Computed values

crystal  space group  system  method  remark  result  experimental value
wurtzite beryllium selenide  -  -  PET-MAD-S 1.6 (machine-learned potential)  -  bulk modulus 77 GPa  BeSe (zinc blende (B3), F-43m): bulk modulus 92.2 GPa (powder, 300 K)
tetradymite-type Sb₂SeTe₂  R3̄m  +3% equibiaxial strain in (0001)  r²SCAN+rVV10  -  strain energy per atom 13.36 meV/atom; average in-plane normal stress (+ tensile, − compressive) 2.239 GPa  -
rhombohedral CoBi₂GeO₆  R3  -1.5% equibiaxial strain in (0001)  LDA  -  mean atomic volume 11.4 A^3/atom  -
trigonal PbSiP₂  P3m1  2 GPa  HSE  doubtful: the step to a band edge, which was taken from another method's bands, may not hold here  theoretical band gap 0.51 eV  -
monoclinic Li₃TiAl₂O₆  C2/m  -  GGA-PBEsol  -  total magnetic moment per atom 0.08 μ_B/atom  -
orthorhombic cobalt monogermanide  Pnma  -  PET-OMat-S (machine-learned potential)  -  mean atomic volume 13.3 A^3/atom  -
Mg3ZnF8  C2/m  -  GGA-PBE  -  formation energy per atom -3.21 eV per atom  -
trigonal Sn₆O  P3̄1m  -  GFN1-xTB (tight binding)  doubtful: it relaxed to a cell whose proportions differ from the given one's by over 8%  Voigt–Reuss–Hill shear modulus 26.60 GPa; Young's modulus (Voigt–Reuss–Hill average) 76.16 GPa; c11 260.2 GPa; c12 147.7 GPa; c13 149.4 GPa; c33 255.2 GPa  -
monoclinic Na₃Cr₆O₁₃  C2/m  -  PBE+U  -  largest on-site spin moment 2.750 μB  -
W3CrCu2B  Fd-3m  -  GGA-PBE  -  formation energy per atom 0.13 eV per atom  -
KCo4SbO7  Cmc21  -  PBE+U  -  mean atomic volume 12.9 A^3/atom  -
orthorhombic Cs₂HgTe₂  Pbam  -  PBE+D3(BJ)  doubtful  hole effective mass (harmonic mean over directions) 1.944 m_0  -
monoclinic MnFeAs₂O₆  Cm  -0.5% equibiaxial strain in (001)  GGA-PBE  -  total magnetic moment per atom 0.83 μ_B/atom  -
cubic K₂TlAlBr₆  Fm3̄m  -  SCAN  -  theoretical direct band gap 3.598 eV  -
half-Heusler VFeSb  -  constrained to the NbFeSb lattice  PET-OMat-S (machine-learned potential)  -  speed of sound (longitudinal, polycrystalline) 4.678 km/s; speed of sound (shear waves, polycrystal) 2.448 km/s; elastic Debye temperature θ_D 313.1 K  -
ZrTi3Si4  Cc  +0.75% biaxial strain in the (001) plane  GGA-PBE  -  N(E) within ~0.4 eV of E_F 0.418 states/eV per atom; strain energy per atom 1.642 meV/atom; average in-plane normal stress (+ tensile, − compressive) 2.225 GPa  -